Computed values

Ni2PtAl3 in P3m1, biaxially strained by -1% in the (10-10) plane
functional: DFT-HSE06
density of states within about 0.2 eV of the Fermi energy: 0.333 states/eV per atom
E_strain: 1.393 meV/atom
mean in-plane normal stress in the tension-positive convention: -2.196 GPa

Ca2Cr2O5 in P4/mmm, on the lattice of Ca2Ti2O5
functional: DFT-r2SCAN
avg. NN distance rNN: 2.063 angstrom
mean Cr-site bond distance (CN = 5): 1.932 angstrom

BaSr3Pd in I4mm
functional: DFT-PBEsol
density of states within about 0.2 eV of the Fermi energy: 0.698 states/eV per atom
shear modulus (VRH average): 10.38 GPa
isotropic Young's modulus in the Voigt–Reuss–Hill (VRH) scheme: 25.51 GPa
stiffness matrix element C11: 36.63 GPa
stiffness matrix element C12: 10.21 GPa
stiffness matrix element C13: 7.69 GPa

LiOsF6 in R-3
functional: SevenNet-0 (machine-learned potential)
formation enthalpy: -2.1 eV per atom

Mn4SSe2Te in Pmm2, pressure: 2 GPa
functional: DFT-r2SCAN
largest atomic spin magnetic moment: 4.484 Bohr magnetons

Mo8Pd in I4/mmm
functional: DFT-HSE06
calculated band gap: 0.0 eV

In3Ga4AlAs8 in Pm, -1% biaxial strain in the (010) plane
functional: DFT (LDA)
atomic volume: 24 Å^3/atom

Sc3S in Cmcm
functional: DFT-r2SCAN
atomic volume: 20 Å^3/atom

PdSn3 in Pmmn, biaxially strained by -1% in the (001) plane
functional: DFT-PBEsol
atomic volume: 23 Å^3/atom
experiment: unstrained PdSn3 (Cmce): volume = 22.60 Å³/atom (diffraction)

Hf3VCo4 in P4/mmm
functional: PBEsol+DMFT
largest long-lived d-shell local moment in the paramagnetic state: 0.637 Bohr magnetons
largest unscreened (instantaneous) d-shell local moment: 2.012 Bohr magnetons
quasi-particle mass in units of the bare band mass: 1.788

Sr2CaBr6 in C2/m, -0.75% uniaxial strain along [001]
functional: r²SCAN0
calculated Eg (direct): 6.505 eV

AlCrRh4Ga2 in P4/mmm
functional: SevenNet-l3i5 (machine-learned potential)
atomic volume: 14 Å^3/atom

double perovskite Ba2LuBiO6
functional: DFT-HSE06
atomic volume: 16 Å^3/atom

PAt3 in R-3, biaxially strained by +0.75% in the (0001) plane
functional: r²SCAN+D3(BJ)
average electron effective mass: 0.51 m₀

Ti2PtAl3 in P63/mmc, +3% biaxial strain in (0001), no Poisson relaxation
functional: MS-B86bl
calculated band gap: 0.0 eV

MnIr2Al3 in P4/mmm, biaxially strained by -1.2% in the (110) plane
functional: DFT-PBEsol
cell parameter a: 2.943 angstrom
length of lattice vector c: 8.862 angstrom
ρ_calc: 11.26 g/cm3
avg. NN distance rNN: 2.521 angstrom
shortest Al–X distance (X in the first shell): 2.494 angstrom
largest Al–ligand distance in the first coordination shell: 3.025 angstrom

TiReS4 in P-3m1, pressure: 2 GPa
functional: rev-vdW-DF2
density of states within about 0.4 eV of the Fermi energy: 0.644 states/eV per atom
DOS spin polarization near EF: 7.74 %
largest atomic spin magnetic moment: 0.395 Bohr magnetons

AgZnGaSe3 in Cm
functional: AM05
remark: doubtful: the gap is so narrow that the bands may be crossed or inverted
calculated Eg (direct): 0.090 eV

Mg2Ir3Ga in R-3m, in the Mg2Co3Ga lattice
functional: DFT-r2SCAN
density of states within about 0.2 eV of the Fermi energy: 0.972 states/eV per atom
shear modulus (VRH average): 61.38 GPa
isotropic Young's modulus in the Voigt–Reuss–Hill (VRH) scheme: 173.5 GPa
stiffness matrix element C11: 541.9 GPa
stiffness matrix element C12: 431.8 GPa
stiffness matrix element C13: 209.8 GPa

CuCd2GaS4 in Pmn21, in the CuCd2GaSe4 lattice
functional: GW (G0W0 from r²SCAN)
photon energy at which the absorption coefficient reaches 10 μm⁻¹: 2.649 eV
reflectance at 589 nm: 20.73 %
refractive index at 589 nm: 2.646
refractive index at 193 nm: 2.033
extinction coefficient at 193 nm: 1.293

TaPt2Pd in Pmmn
functional: DFT-HSE06
calculated band gap: 0.0 eV

zincblende indium(III) phosphide, under +4.5% shear between [001] and [110]
functional: TASK
calculated Eg (direct): 1.570 eV
experiment: unstrained InP (F-43m): band gap = 1.35 eV (300 K)

Pb6CdSTe6 in R3m
functional: PET-MAD-S 1.6 (machine-learned potential)
remark: without LO-TO splitting
maximum zone-center phonon frequency (no LO-TO splitting): 195 cm^-1

B13P2 in R-3m
functional: r²SCAN-L
density of states within about 0.4 eV of the Fermi energy: 0.209 states/eV per atom

lead(II,IV) oxide (Pb3O4) in P21/c
functional: rVV10
shear modulus (VRH average): 16.75 GPa
isotropic Young's modulus in the Voigt–Reuss–Hill (VRH) scheme: 41.96 GPa
isotropic Poisson ratio (VRH): 0.252

Zr2Fe2Cu in C2/c
functional: DFT-PBEsol
density of states within about 0.2 eV of the Fermi energy: 1.080 states/eV per atom

orthorhombic palladium monogermanide, pressure: 7.5 GPa
functional: optPBE-vdW
density of states within about 0.2 eV of the Fermi energy: 0.248 states/eV per atom

C14H9I in Pnma, pressure: 3 GPa
functional: vdW-DF2
remark: doubtful
harmonic average of the effective mass of holes over crystal directions: 1.873 m₀

InSbS2 in C2/m
functional: DFT-PBEsol
formation enthalpy: -0.4 eV per atom

TaTe2 in R-3m
functional: r²SCAN+D3(BJ)
stiffness matrix element C33: 42.54 GPa
stiffness matrix element C44: 13.04 GPa
isotropic Poisson ratio (VRH): 0.221

Cr3Se4 in R-3
functional: PBEsol+DMFT
calculated band gap: 0.0 eV

Sc2HfZr3Zn6 in I4mm, biaxially strained by +2% in the (001) plane
functional: DFT-r2SCAN
perpendicular strain ε⊥ along the (001) normal: -2.616 %